According to HSEsol, the neutral $\mathrm{v_{Ga}}$ defect in tetragonal GaScN$_2$ (P$\bar{4}$m2) (32-atom supercell) has a calculated max. energy gap near E$_F$ of 1.595 eV, a calculated HOMO-LUMO gap of 0.826 eV, a M$_{tot}$ per cell of 3 μ_B and a largest single-site spin moment (m$_{max}$) of 0.489 μ_B.

According to r²SCAN, the (010) orthorhombic Ta$_3$CN$_2$ surface (Amm2) (13.8 Å thick layer) has a calculated energy gap of 0.00 eV.

According to PBE, the (11$\bar{2}$0) trigonal PtSeTe surface (P3m1) (7.8 Å thick layer) has a mean nearest-neighbour (NN) spacing of 2.536 angstrom, an extent of the slab's atomic coordinates along the surface normal of 6.216 angstrom and a separation of the closest pair of atoms of 2.437 angstrom.

At the LDA level, hexagonal BaTl$_2$ (P6$_3$/mmc) (remark: doubtful) shows a mean density of states in a window of roughly ±0.2 eV centred on E$_F$ of 0.184 states/eV per atom.

At the PBEsol level, the (11$\bar{2}$0) trigonal B$_2$NP surface (P3m1) (5.8 Å thick layer) shows an EA of 4.49 eV.

According to r²SCAN, rhombohedral WMoS$_4$ (R3m) has a calculated max. energy gap near E$_F$ of 0.930 eV and a calculated HOMO-LUMO gap of 0.930 eV. In experiments on Mo0.5W0.5S2 (R3m), the optical gap is 1.87 eV (nanostructure, 1 layer, 295 K, reflectance contrast).

According to LDA, monoclinic Sc$_3$AlInN$_5$ (Cm) (remark: doubtful: it includes the strain energy of another functional's geometry) has a ΔH$_{mix}$ relative to Sc$_3$In$_2$N$_5$ (C2/m) and Sc$_3$Al$_2$N$_5$ (C2/m) of 26.09 meV per atom.

At the r²SCAN level, the neutral $\mathrm{v_{Ti}}$ defect (site 1 of 2) in monoclinic Ti$_3$GeO$_8$ (P2/m) (48-atom supercell, referenced to the pure elements) (remark: doubtful: it includes the strain energy of another functional's geometry) shows a ΔE$_f$ of 15.87 eV.